## tetragonal ordered Ge₀.₅Si₀.₅O₂ (I-4), biaxial ε_∥ = -1.5%, (110) plane
PBE results
c: 7.405 Å
density: 2.929 g/cm³
avg. NN distance r_NN: 1.667 Å
minimum distance from Ge to its nearest neighbors: 1.770 Å
maximum first-shell bond length around germanium: 1.770 Å
lattice strain Δd/d_0 of the (110) planes: 0.896 %

## CuPt-ordered InP₀.₅As₀.₅, -0.5% [0001] uniaxial strain
LDA results
mean atomic volume: 26.2 Å^3/atom

## rhombohedral FeIrSr₃O₆ (R-3c)
PBE+U results
largest single-site spin moment (m_max): 4.180 μ_B

## trigonal W₃CrCN₃ (P3m1)
r²SCAN results
remark: doubtful: it includes the strain energy of another functional's geometry
E_form: -0.24 eV/atom

## BiSb₃Te₆, ultrathin sheet, biaxial strain ε_∥ = +1%
HSEsol results
VBM depth below vacuum: 5.56 eV

## tetragonal ordered W₀.₅Mo₀.₅S₃ (P4/mmm)
optB88-vdW results
calculated energy band gap: 0.00 eV

## tetragonal silver tetraiodomercurate (Ag₂HgI₄) (I-4), biaxial ε_∥ = -1.2%, (001) plane
PBE results
mean atomic volume: 39.9 Å^3/atom
measured: unstrained Ag2HgI4 (I-4): volume = 36.01 Å³/atom (diffraction)

## tetragonal TiNaAs (P4/nmm)
r²SCAN results
incompressibility: 49 GPa

## monoclinic Mg₄GeSnO₈ (P2/m)
PBEsol results
electron effective mass m*: 0.31 m_e

## rhombohedral Cd₃Cu₂P₁₀ (R3m), -0.5% [1-100] uniaxial strain
PBEsol results
hole conductivity effective mass (directional harmonic mean): 0.311 m_e
strain energy E_s: 0.201 meV atom⁻¹
uniaxial stress σ (positive in tension): -0.642 GPa

## Ba-122 (Ba122), biaxial ε_∥ = +1%, (001) plane
MS2 results
mean atomic volume: 19.1 Å^3/atom
measured: unstrained BaFe2As2 (I4/mmm): volume = 20.43 Å³/atom (293 K, diffraction)

## hexagonal MoWS₂Se₂ (P-6m2), biaxial ε_∥ = -1.5%, (0001) plane
PBE+D3(BJ) results
mean atomic volume: 18.1 Å^3/atom